Computed values

1. ScCo2Pb (Fm-3m, no. 225): HSE03 (remark: doubtful) arithmetic mean of the Voigt and Reuss shear moduli 47.53 GPa, Hill-averaged Young's modulus 120.1 GPa, stiffness matrix element C11 123.7 GPa, stiffness matrix element C12 64.84 GPa, stiffness matrix element C44 65.54 GPa, polycrystalline Poisson's ratio ν (Hill average) 0.263
2. Ca6Se3O2 (C2/m, no. 12), (001) biaxial strain, ε = -1%: DFT (r2SCAN) unit-cell parameter a 6.529 angstrom, cell length b 11.71 angstrom, unit-cell parameter c 6.728 angstrom, ρ 3.436 g/cm3, mean nearest-neighbour distance 2.581 angstrom, d_min(Se–first shell) 2.810 angstrom
3. MgBiO3 (R-3, no. 148): r2SCAN+D4 orientationally averaged effective hole mass (harmonic average) 1.708 mₑ
4. BeZnSi2Sb4 (I-4, no. 82): PET-MAD-S 1.6 (machine-learned potential) stiffness matrix element C44 44.61 GPa, polycrystalline Poisson's ratio ν (Hill average) 0.254, aggregate compressional wave velocity VP 4.617 km s⁻¹, polycrystalline shear wave velocity 2.651 km s⁻¹, θD from elastic constants 296.0 K
5. PdPt5Sn2 (I4/mmm, no. 139): optB88-vdW mean density of states in a window of roughly ±0.4 eV centred on EF 0.349 states/eV per atom, ΔE_mix vs. Pm-3m Pt3Sn and Pm-3m Pd3Sn -12.62 meV/atom
6. Cd3WN4 (I-42m, no. 121): DFT (r2SCAN) (remark: without LO-TO splitting) top zone-centre optical mode 885 1/cm
7. CaBeSe2 (Cm, no. 8): DFT (r2SCAN) (remark: doubtful) CBM effective mass 0.68 mₑ
8. SnPt3Se8 (C2/m, no. 12): DFT-LDA (remark: doubtful: it includes the strain energy of another functional's geometry) ΔHf -0.39 eV per atom
9. K2CN2 (C2/m): HSE06+BSE binding energy of the lowest Q = 0 exciton 1.119 eV, n at 589 nm including e–h interaction 1.827
10. Ti2ZrC (C2/m, no. 12): rev-vdW-DF2 ΔHf -0.51 eV per atom
11. Co2PtPdSi2 (P4mm), +2.25% uniaxial strain along [110]: hybrid DFT (HSE06) computed band-gap energy 0.00 eV
12. Sr2La2Ag2Se5S (C2/m, no. 12): PET-OMAD-S (machine-learned potential) polycrystalline shear wave velocity 1.750 km s⁻¹, θD from elastic constants 194.7 K
13. PdNi2Ga (P4/mmm, no. 123), in the unit cell of PdNi2Al: PBEsol+DMFT largest screened d-shell local moment in the paramagnetic phase 0.258 μ_B, maximum instantaneous local moment of a d shell 1.018 μ_B, mass enhancement factor 1.949
14. cubic antiperovskite Sr3GeO (Pm-3m, no. 221): SevenNet-0 (machine-learned potential) atomic volume 26.5 Å³/atom [experimental value: Sr3GeO (Pnma): volume = 25.73 Å³/atom (diffraction)]
15. Rb2LiYF6 (Fm-3m, no. 225): DFT (r2SCAN) ρ 4.079 g/cm3, mean nearest-neighbour distance 2.288 angstrom, unit-cell parameter a 8.527 angstrom, average distance from the Y site to its 6 nearest neighbors 2.167 angstrom
16. ZnCo2In (P4/mmm): SevenNet-0 (machine-learned potential) (remark: doubtful: it relaxed to a cell whose proportions differ from the given one's by over 8%; without LO-TO splitting) top zone-centre optical mode 225 1/cm
17. Ga4Al2P3As3 (P-4m2, no. 115), uniaxial [100] strain of +4.5%: hybrid DFT (HSE06) computed band-gap energy 1.68 eV
18. LaZn (R-3m): DFT (r2SCAN) atomic volume 26.4 Å³/atom [experimental value: LaZn (Pm-3m): volume = 26.37 Å³/atom (diffraction)]
19. InAlN2 (P3m1, no. 156), +1.6% [1-100] uniaxial strain, lateral dimensions fixed: DFT-LDA computed smallest direct gap 0.900 eV [experimental value: Al0.5In0.5N (alloy, wurtzite, P63mc): optical gap = 2.56 eV (film, sputtered on sapphire, degenerate n-type 10^20-10^21 cm-3, Burstein-Moss shifted)]
20. Mg3ZnO4 (C2/m), +1.5% biaxial strain in the (100) plane: hybrid DFT (HSE06) computed band-gap energy 4.95 eV
21. TaGaF6 (Fm-3m): SevenNet-l3i5 (machine-learned potential) arithmetic mean of the Voigt and Reuss shear moduli 5.56 GPa, Hill-averaged Young's modulus 15.81 GPa, stiffness matrix element C11 62.28 GPa, stiffness matrix element C12 19.58 GPa, stiffness matrix element C44 1.17 GPa, polycrystalline Poisson's ratio ν (Hill average) 0.422
22. Pb6SnS7 (R-3m, no. 166): DFT (PBEsol) (remark: without LO-TO splitting) top zone-centre optical mode 234 1/cm
23. SrCo2In2 (I4/mmm, no. 139): DFT (PBEsol) (remark: without LO-TO splitting) top zone-centre optical mode 298 1/cm
24. Ga4C3 (R-3m, no. 166), (0001) biaxial strain, ε = -0.8%: HISS computed smallest direct gap 2.947 eV, energy relative to the unstrained structure 2.271 meV/atom, mean in-plane stress σ∥ (positive = tensile) -3.831 GPa
25. Al2CTe (I-42d, no. 122): DFT (PBEsol) ΔHf -0.15 eV per atom
26. PtZn2Cu (Cmmm): PET-OMat-S (machine-learned potential) atomic volume 14.0 Å³/atom
27. Mg2Sb3As (C2, no. 5): hybrid DFT (HSE06) computed band-gap energy 1.34 eV
28. Hg4S3Te (Pmn21, no. 31): DFT (PBEsol) atomic volume 27.4 Å³/atom
29. CdThF6 (Fm-3m, no. 225), in the unit cell of CaThF6: r2SCAN+D3(BJ) ε(0) 5.5
30. MgAs2O6 (C2/m, no. 12): hybrid DFT (HSE06) bulk modulus B 53 GPa
31. TaV2C2 (R-3m, no. 166): DFT (r2SCAN) intrinsic resistivity at 300 K 17.3 μΩ·cm
32. zincblende mercury(II) sulfide, uniaxial [001] strain of -0.5%: DFT (PBEsol) min. optical phonon freq. at Γ (imag. as negative) 174.7 1/cm